{"compound": "Zr2HfSiO8", "space_group": "I-4", "method": "MACE-MPA-0+D3(BJ) (machine-learned potential)", "volume [Å³ per atom]": 10.8}
{"compound": "SrPbHf2O6", "space_group": "Amm2", "method": "SevenNet-0 (machine-learned potential)", "remark": "without LO-TO splitting", "highest zone-center phonon [cm⁻¹]": 763}
{"compound": "ordered Ge1.5Si1.5N4", "space_group": "Imm2", "system": "under biaxial strain of +1% in the (001) plane", "method": "DFT-r2SCAN", "calculated band gap [eV]": 2.66}
{"compound": "WSe2", "system": "free-standing 2D crystal", "method": "DFT-PBEsol", "mean distance to the nearest neighbour [Å]": 2.523, "height between the outermost atoms [Å]": 3.349, "lattice constant a [Å]": 3.268, "mean distance from the Se site to its 3 nearest neighbours [Å]": 2.523}
{"compound": "ordered SrZr0.5Ti0.5O3", "space_group": "P4/mmm", "method": "DFT-PBE", "volume [Å³ per atom]": 13.4}
{"compound": "rutile-type RuO2", "method": "DFT-PBE", "density [g/cm³]": 6.918, "mean distance to the nearest neighbour [Å]": 1.956, "lattice constant a [Å]": 4.524, "lattice constant c [Å]": 3.122, "mean distance from the Ru site to its 6 nearest neighbours [Å]": 1.982, "experiment": "density 7.2 g/cm³ (rutile, directly measured density), a = 4.497, c = 3.105 Å (rutile)"}
{"compound": "MgIn", "space_group": "P-6m2", "method": "PBEsol+SOC", "density of states within about 0.2 eV of the Fermi level [states/eV per atom]": 0.444}
{"compound": "Sc2Ga2SiO8", "space_group": "C2/m", "method": "DFT-PBE", "electron effective mass [electron masses]": 0.46}
{"compound": "fluorite-type SiO2", "space_group": "Fm-3m", "method": "MACE-MPA-0 (machine-learned potential)", "formation energy [eV per atom]": -1.82, "experiment": "SiO2 (amorphous, glass): formation enthalpy -903.49 kJ/mol"}
{"compound": "ilmenite NaBiO3", "space_group": "R-3", "method": "HSE06@PBE", "calculated band gap [eV]": 2.40, "experiment": "band gap 2.6 eV"}
{"compound": "Zn2Te3O8", "space_group": "C2/c", "system": "under biaxial strain of +1% in the (001) plane", "method": "DFT-PBEsol", "electron effective mass [electron masses]": 1.18}
{"compound": "LaFe3Si2", "space_group": "P6/mmm", "system": "under biaxial strain of +1.2% in the (0001) plane", "method": "rSCAN", "volume [Å³ per atom]": 15.6}
{"compound": "sphalerite (ZnS)", "system": "-0.5% [110] uniaxial strain", "method": "WC", "energy relative to the unstrained cell [meV/atom]": 0.105, "uniaxial stress, positive in tension [GPa]": -0.369}
{"compound": "GdOBr", "space_group": "P4/nmm", "system": "under biaxial strain of -2% in the (001) plane", "method": "SevenNet-l3i5+D3(BJ) (machine-learned potential)", "lowest optical phonon at the zone centre (negative if imaginary) [cm⁻¹]": 74.86}
{"compound": "KMnVO4", "space_group": "Pnma", "method": "PBE+U", "lattice constant a [Å]": 9.748, "lattice constant b [Å]": 7.402, "lattice constant c [Å]": 5.636}
{"compound": "CsRbBa2Cl6", "space_group": "P4/mmm", "method": "DFT-PBEsol", "formation energy [eV per atom]": -2.27}
{"compound": "ordered ZnSn0.5Si0.5O3", "space_group": "R3", "method": "rigid-ion Morse (force field)", "bulk modulus [GPa]": 159}
{"compound": "WCo2Si", "space_group": "Fm-3m", "method": "DFT-r2SCAN", "density of states within about 0.2 eV of the Fermi level [states/eV per atom]": 0.365, "mean Fermi velocity [10⁵ m/s]": 3.672, "spin polarisation near the Fermi level [%]": 61.63, "largest spin moment on one atom [μB]": 1.492}
{"compound": "TiNb3CN3", "space_group": "P4/mmm", "system": "under biaxial strain of +2% in the (001) plane, other dimensions fixed", "method": "PET-OMat-S (machine-learned potential)", "energy relative to the unstrained cell [meV/atom]": 17.17, "mean in-plane stress, positive in tension [GPa]": 11.94}
{"compound": "Sr2HfPbO6", "space_group": "P4/m", "method": "DFT (LDA)", "remark": "doubtful: it includes the strain energy of another functional's geometry", "formation energy [eV per atom]": -2.84}
{"compound": "ordered CuIn0.5Al0.5O2", "space_group": "P-3m1", "system": "under biaxial strain of -1.5% in the (10-10) plane", "method": "DFT-HSE06", "calculated band gap [eV]": 2.28}
{"compound": "HfAlC2", "space_group": "R-3m", "method": "DFT-PBE", "volume [Å³ per atom]": 11.3}
{"compound": "CdMnBi2", "space_group": "P4/nmm", "method": "DFT-PBEsol", "remark": "not the ground state", "density of states within about 0.2 eV of the Fermi level [states/eV per atom]": 0.709, "spin polarisation near the Fermi level [%]": -37.69, "largest spin moment on one atom [μB]": 3.521}
{"compound": "Cd4Fe6O13", "space_group": "Fmm2", "method": "PBE+U", "formation energy [eV per atom]": -1.52}
{"compound": "Sn2SeTe", "space_group": "P4/mmm", "system": "at 1.5 GPa", "method": "DFT (LDA)", "bulk modulus [GPa]": 60}
{"compound": "Li4Au2AgAl", "space_group": "R-3m", "method": "MACE-MPA-0 (machine-learned potential)", "bulk modulus [GPa]": 53}
{"compound": "LuNiTl4", "space_group": "Cmcm", "method": "DFT-PBE", "largest spin moment on one atom [μB]": 0.000}
{"compound": "NbHf2C2N", "space_group": "P3m1", "method": "MACE-MPA-0 (machine-learned potential)", "elastic constant C44 [GPa]": 183.4, "Poisson's ratio (Hill average)": 0.242, "longitudinal speed of sound in a polycrystal [km/s]": 6.717, "transverse speed of sound in a polycrystal [km/s]": 3.920, "elastic Debye temperature [K]": 566.8}
{"compound": "Nb3W3Co6Cu", "space_group": "Cm", "method": "DFT-PBEsol", "mean distance from the Cu site to its 12 nearest neighbours [Å]": 2.593}
{"compound": "rock-salt TaC", "space_group": "Fm-3m", "method": "DFT-PBEsol", "volume [Å³ per atom]": 10.9, "experiment": "volume 11.04 Å³/atom (diffraction)"}
{"compound": "NbMoSe3Te", "space_group": "P3m1", "method": "r²SCAN+rVV10", "volume [Å³ per atom]": 22.7}
{"compound": "CsBa2AsBr2", "space_group": "P-6m2", "system": "under biaxial strain of -0.75% in the (0001) plane", "method": "DFT-PBEsol", "volume [Å³ per atom]": 39.4}